crystal & space group & case & functional & remark & calculated smallest direct gap [eV] & lab value \\
\hline
Ga$_{2}$SeS & - & two-dimensional (2D) nanosheet & DFT (LDA) & - & 1.789 & - \\
GaSBr & - & two-dimensional (2D) nanosheet & hybrid DFT (HSE06) & - & 2.499 & - \\
GeSi$_{2}$ & P$\bar{3}$m1 & biaxially strained by +1.2% in the (0001) plane & PBE0 & - & 2.337 & - \\
WMoSe4 & P-3m1 & - & HSE06@PBE & - & 1.790 & WMoSe4 (alloy, P63/mmc): smallest direct gap = 1.6 eV (80 K, reflectance) \\
hexagonal WSi$_{2}$ & P6$_{2}$22 & - & HSEsol & - & 1.134 & - \\
AlPS$_{4}$ & I222 & - & HSE06@PBE & - & 3.702 & - \\
Na$_{2}$LiF$_{3}$ & P$\bar{3}$m1 & biaxially strained by +1% in the (0001) plane & HSE06@PBE & - & 8.665 & - \\
Sb2AsPS8 & - & sheet & r2SCAN+D4 & - & 1.443 & - \\
B$_{4}$NP$_{2}$As & Amm2 & at 4 GPa & DFT (PBE) & doubtful: the gap is so narrow that the bands may be crossed or inverted & 0.080 & - \\
ZrSi$_{2}$N$_{4}$ & R3m & - & DFT (PBEsol) & - & 2.162 & - \\
GeSi$_{5}$ & Imm2 & uniaxial strain ∥ [001]: +3% & DFT (PBEsol) & - & 1.006 & - \\
Cs$_{2}$PbCdBr$_{6}$ & Pmm2 & - & hybrid DFT (HSE06) & - & 2.478 & - \\